Simulation summary

According to DFT-HSE06, V4Mo (R-3m) (at a pressure of 12 GPa) (remark: without LO-TO splitting) has a maximum zone-center phonon frequency (no LO-TO splitting) of 293 cm^-1.
According to MACE-MPA-0 (machine-learned potential), PrNiB2 (Amm2) (remark: not the ground state; doubtful: it relaxed to a cell whose proportions differ from the given one's by over 8%; without LO-TO splitting) has a maximum zone-center phonon frequency (no LO-TO splitting) of 903 cm^-1.
According to GFN1-xTB (tight binding), Ga4P2AsSb (Pmm2) (remark: without LO-TO splitting) has a maximum zone-center phonon frequency (no LO-TO splitting) of 311 cm^-1.
At the PET-OMat-S (machine-learned potential) level, Ti3Sn (Pm-3n) (remark: without LO-TO splitting) shows a maximum zone-center phonon frequency (no LO-TO splitting) of 297 cm^-1.
At the DFT-PBEsol level, CrPt2Ni2 (C2/m) (lattice parameters set to WPt2Ni2 values) (remark: without LO-TO splitting) shows a maximum zone-center phonon frequency (no LO-TO splitting) of 215 cm^-1.
According to DFT-PBEsol, Ga5P3Sb2 (R3m) (remark: without LO-TO splitting) has a maximum zone-center phonon frequency (no LO-TO splitting) of 354 cm^-1.
According to DFT-PBEsol, Zr6C2N (P-31m) (remark: without LO-TO splitting) has a maximum zone-center phonon frequency (no LO-TO splitting) of 583 cm^-1.
According to PET-OMAD-S (machine-learned potential), Sc2MoB6 (P6/mmm) (remark: without LO-TO splitting) has a maximum zone-center phonon frequency (no LO-TO splitting) of 868 cm^-1.
At the PET-OMAD-S (machine-learned potential) level, B2PSb (R3m) (remark: without LO-TO splitting) shows a maximum zone-center phonon frequency (no LO-TO splitting) of 769 cm^-1.
At the DFT-r2SCAN level, Al3P2As (C222) (remark: without LO-TO splitting) shows a maximum zone-center phonon frequency (no LO-TO splitting) of 447 cm^-1.
According to DFT-HSE06, WCo (Pmma) (+0.75% biaxial strain in the (001) plane) (remark: without LO-TO splitting) has a maximum zone-center phonon frequency (no LO-TO splitting) of 261 cm^-1.
At the DFT-r2SCAN level, Sr2Zn2In2GaSn3 (C2) (remark: without LO-TO splitting) shows a maximum zone-center phonon frequency (no LO-TO splitting) of 195 cm^-1.
At the DFT-r2SCAN level, zinc aluminate spinel (Fd-3m) (remark: without LO-TO splitting) shows a maximum zone-center phonon frequency (no LO-TO splitting) of 781 cm^-1. Experimentally, ZnAl2O4 (Fd-3m) has a highest zone-centre phonon of 758 cm⁻¹ (single crystal, Raman).
At the DFT-r2SCAN level, PtTe2 (P-3m1) (-1.6% biaxial strain in the (0001) plane) (remark: without LO-TO splitting) shows a maximum zone-center phonon frequency (no LO-TO splitting) of 175 cm^-1.
According to optB88-vdW, ZrAg2 (I4/mmm) (lattice parameters set to YAg2 values) (remark: without LO-TO splitting) has a maximum zone-center phonon frequency (no LO-TO splitting) of 144 cm^-1.
At the DFT-r2SCAN level, NiIr3 (Pm-3m) (remark: without LO-TO splitting) shows a maximum zone-center phonon frequency (no LO-TO splitting) of 202 cm^-1.
At the SevenNet-0 (machine-learned potential) level, Hf2PbC (P63/mmc) (remark: without LO-TO splitting) shows a maximum zone-center phonon frequency (no LO-TO splitting) of 460 cm^-1.
At the PET-MAD-S 1.6 (machine-learned potential) level, MgCd7SSe7 (P3m1) (remark: without LO-TO splitting) shows a maximum zone-center phonon frequency (no LO-TO splitting) of 309 cm^-1.
According to DFT-r2SCAN, KLaTi2O6 (C2/m) (+2% [010] uniaxial strain) (remark: without LO-TO splitting) has a maximum zone-center phonon frequency (no LO-TO splitting) of 839 cm^-1.
According to DFT-PBEsol, Al2B3N5 (Imm2) (+1% (001) biaxial strain) (remark: without LO-TO splitting) has a maximum zone-center phonon frequency (no LO-TO splitting) of 1032 cm^-1.
At the DFT-HSE06 level, stannite-type silver zinc tin sulfide (+1.5% (001) biaxial strain) (remark: without LO-TO splitting) shows a maximum zone-center phonon frequency (no LO-TO splitting) of 336 cm^-1.
According to PET-OMat-S (machine-learned potential), SnGe4C (I-4m2) (at a pressure of 2 GPa) (remark: without LO-TO splitting) has a maximum zone-center phonon frequency (no LO-TO splitting) of 475 cm^-1.
At the PBEsol0 level, CsPbCO3F (P-6m2) (+1.5% biaxial strain in the (0001) plane) (remark: without LO-TO splitting) shows a maximum zone-center phonon frequency (no LO-TO splitting) of 1484 cm^-1. When unstrained CsPbCO3F (P-6m2) is measured, the highest zone-centre phonon is 1407 cm⁻¹ (vibrational spectroscopy).
According to DFT-PBEsol, rhombohedral potassium niobate (R3m) (-0.75% [1-100] uniaxial strain) (remark: without LO-TO splitting) has a maximum zone-center phonon frequency (no LO-TO splitting) of 577 cm^-1. Experiment gives unstrained KNbO3 (R3m) a highest zone-centre phonon of 600 cm⁻¹ (A1(TO) frequency).